First-principles data

modified-fluorite O2Ru by r²SCAN+D3 (remark: in its own antiferromagnetic order) => total magnetic moment per atom 0.00 μB/atom
BiMg2O6V (Pnma, no. 62) by HSE06 => computed minimum direct energy gap 4.70 eV
galena (PbS) (Fm-3m, no. 225) by r²SCANh => volume per atom 26.5 A^3/atom [measured: volume 25.86 Å³/atom (120 K, diffraction)]
YLF (F4LiY) by revPBE+D3 => second-order elastic constant C33 151 GPa, second-order elastic constant C44 36.6 GPa, second-order elastic constant C66 23.2 GPa [measured: C33 156 GPa (tetragonal, single crystal, 298 K), C44 40.6 GPa (ultrasonic), C66 17.7 GPa (tetragonal, single crystal, 298 K)]
spinel Cr2MnS4 by SCAN => volume per atom 18.2 A^3/atom [measured: volume 18.45 Å³/atom (diffraction)]
Br2Ti (P-3m1, no. 164) by r²SCAN+rVV10 (remark: in its own antiferromagnetic order) => total magnetic moment per atom 0.00 μB/atom
CdCl2-type Cl2Ni by BEEF-vdW => E_form -0.77 eV per atom [measured: formation enthalpy -305.33 kJ/mol, or -1.0549 eV/atom (298.15 K)]
anatase O2Ti (I4_1/amd, no. 141) by r²SCAN+rVV10 => lattice parameter along the a axis 3.776 angstrom, length of lattice vector c 9.529 angstrom [measured: a = 3.782, c = 9.502 Å (anatase, single crystal, diffraction)]
rutile FeF2 (P42/mnm), on the r2SCAN+U structure by RPA (remark: from ferromagnetic bcc Fe and F₂ molecules) => E_form -2.41 eV per atom [measured: formation enthalpy -706 kJ/mol (298 K)]
Mn15Si26 (I-42d) by HSEsol => μ_spin(Mn) 2.71 μB
cubic O3Sb2 by HSE06+D3 => E_form -1.29 eV per atom [measured: formation enthalpy -708.8 kJ/mol (cubic, 298 K)]
O12Rb2Se4Zn3 (P2_1/c, no. 14) by rVV10 => volume per atom 17.5 A^3/atom [measured: volume 17.32 Å³/atom (293 K, diffraction)]
Ca3LiO6Os (R-3c, no. 167) by optB88-vdW => computed minimum direct energy gap 0.78 eV
alpha-BiO4Ta by PBE0 => lattice parameter along the a axis 5.658 angstrom, lattice constant b 11.808 angstrom, length of lattice vector c 4.987 angstrom [measured: a = 5.638, b = 11.773, c = 4.961 Å (diffraction, on the paper's own axes)]
FeO3Si (Pbca, no. 61) by r²SCAN+D3 (remark: D3 may have made this false) => E_form -2.35 eV per atom [measured: formation enthalpy -1194 kJ/mol (ferrosilite, 298 K)]
CeRu2Si2 (I4/mmm, no. 139) by r²SCAN0 => E_form -1.18 eV per atom
Na2O2 (P-62m, no. 189) by SCAN => computed minimum direct energy gap 2.92 eV
alpha-F2HK by HSE06 (remark: the highest polar mode's) => zone-center TO phonon frequency 1383 cm-1
chrysoberyl (Al2BeO4), based on the r2SCAN crystal structure by G0W0 from r²SCAN => computed minimum direct energy gap 9.98 eV [measured: band gap 9.0 eV (approximate value)]
NaMgF3 (Pnma) by vdW-DF-cx => G (polycrystalline average) 42.8 GPa, isotropic Young's modulus 106 GPa, ν (polycrystalline) 0.243, second-order elastic constant C11 131 GPa, second-order elastic constant C12 38.3 GPa, second-order elastic constant C13 47.2 GPa [measured: shear modulus 46.7 GPa (single crystal, Brillouin spectroscopy)]
ferruccite (NaBF4) (Cmcm) by PBEsol => volume per atom 12.2 A^3/atom [measured: volume 12.11 Å³/atom (diffraction)]
Cs2PdSe8 (I4_1/acd, no. 142) by RPBE => volume per atom 41.7 A^3/atom
α-Co2O4Si by B3LYP => bulk modulus B 138 GPa [measured: bulk modulus 148 GPa]
Heusler GaMn2V by RPBE => lattice parameter along the a axis 5.869 angstrom [measured: a = 5.905 Å (L21, 298 K)]